According to DFT-PBE, tetragonal Pb₂SSe (P4/mmm, tetragonal) has a ΔEf of -0.54 eV/atom.
At the DFT-PBE level, In3Te2S (P-3m1) shows a ΔEf of -0.31 eV/atom.
According to DFT-PBEsol, hexagonal iron arsenide (P6₃/mmc, hexagonal) (lattice parameters set to FeSb values) (remark: without LO-TO splitting) has a top zone-centre optical mode of 192 1/cm.
At the DFT-PBEsol level, Ba2ZnTeO6 (Fm-3m) (-1% biaxial strain in the (001) plane) shows an average volume per atom of 13.4 A^3/atom.
At the DFT (LDA) level, trigonal In₂BAs₃ (P3m1, trigonal) shows a density of states within about 0.2 eV of the Fermi energy of 0.075 states/eV per atom.
According to DFT-PBE, t-zirconium oxide ((001) biaxial strain, ε∥ = +3%, ε⊥ = 0) has a lowest zone-center optical phonon frequency (negative if imaginary) of -58.50 1/cm, an average ε∞ of 5.538, a n_avg (long-wavelength limit, mean over directions) of 2.353 and a birefringence (ne − no) of -0.234. As measured, ZrO2 (tetragonal, P42/nmc) has a refractive index of 2.05 (film, visible region, approximate). As measured, unstrained ZrO2 (baddeleyite, P21/c) has a size of the birefringence of 0.07 (greatest minus least index). As measured, unstrained ZrO2 (tetragonal, P42/nmc) has an electronic permittivity of 4.9 (average over directions).
According to DFT-PBEsol, TaWCN (P4/mmm) has a density of states within about 0.2 eV of the Fermi energy of 0.507 states/eV per atom and an average Fermi velocity of 6.514 10⁵ m/s.
At the rSCAN level, orthorhombic Ca₂ScNbO₆ (calcium scandium niobium oxide) (Pmm2, orthorhombic) shows a calculated E_gap of 2.87 eV.
At the RPBE level, a sheet of MnTiO2Br2 shows a calculated E_gap of 0.00 eV.
At the HSE06@PBE level, SnSi5C6 (Cm) (+2.4% biaxial strain in the (001) plane, other dimensions held) shows a calculated E_gap of 1.96 eV.
According to PBE+D3(BJ), sphalerite-type cadmium selenide (remark: doubtful) has an average ε∞ of 8.159 and a n_avg (long-wavelength limit, mean over directions) of 2.856. As measured, CdSe (P63mc) has a refractive index of 2.56 (low-intensity index). As measured, CdSe (phase not stated) has an electronic permittivity of 6.2 (optical frequency).
At the DFT-PBEsol level, hexagonal CrWN₂ (chromium tungsten nitride) (P6̄2m, hexagonal) shows a magnetic moment of 0.35 μ_B/atom.
At the DFT-PBE level, monoclinic In₃Cu₅O₄ (indium copper oxide) (C2, monoclinic) (remark: doubtful: the gap is so narrow that the bands may be crossed or inverted) shows a calculated E_gap of 0.06 eV.
At the HSEsol level, a sheet of WMoTe₄ (tungsten molybdenum telluride) shows a calculated E_gap of 1.53 eV.
At the DFT-PBE level, orthorhombic iron diselenide (biaxially strained by +1% in the (010) plane) shows an average volume per atom of 17.0 A^3/atom. In the lab, unstrained FeSe2 (Pnnm) shows a volume of 16.61 Å³/atom (diffraction).
At the DFT-PBE level, a sheet of zirconium ditelluride shows a workfunction of 4.90 eV.
At the DFT-PBE level, cubic lead titanium oxide (Pm3̄m, cubic) (at 5 gigapascals) shows an average volume per atom of 12.2 A^3/atom. Measurements on PbTiO3 (P4mm) at ambient pressure find a volume of 12.68 Å³/atom (298 K, diffraction).
According to DFT-PBEsol, Ga2NP (P3m1) has a ρ_calc of 4.934 g/cm^3, a mean NN distance of 2.064 Å, a unit-cell edge length a of 3.503 Å, a unit-cell parameter c of 5.841 Å and a mean distance between the Ga site and its first-shell neighbors of 2.059 Å.
According to DFT-PBE, monoclinic GeZrO₄ (P2₁/m, monoclinic) has a shortest center-to-vertex distance in the Zr coordination polyhedron of 1.932 Å and a maximum distance from Zr to its first-shell neighbors of 2.227 Å.
At the DFT-PBEsol level, monoclinic intermetallic ZrNbNi₂ (Pm, monoclinic) (-3.6% strain applied along the [010] axis) shows a density of states within about 0.2 eV of the Fermi energy of 1.102 states/eV per atom, an average Fermi velocity of 2.086 10⁵ m/s, a strain-induced change in total energy of 7.382 meV atom⁻¹ and a σ (uniaxial, tension positive) of -4.062 GPa.
According to DFT-PBEsol, cubic intermetallic W₂CoNi (Fm3̄m, cubic) (at 6 gigapascals) (remark: doubtful) has an average volume per atom of 12.7 A^3/atom.
At the DFT (LDA) level, orthorhombic Al₃N₂P (Imm2, orthorhombic) shows a lowest zone-center optical phonon frequency (negative if imaginary) of 182.3 1/cm.
At the PBE+U level, monoclinic Fe₃Rb₂GeF₁₂ (C2/m, monoclinic) shows a unit-cell edge length a of 12.76 Å, a b of 7.386 Å, a unit-cell parameter c of 7.621 Å and a conventional unit-cell parameter β of 123.9 degrees.
At the PET-MAD-S 1.6+D3(BJ) (machine-learned potential) level, trigonal Al₄TeSe₂S (P3m1, trigonal) shows an average volume per atom of 25.4 A^3/atom.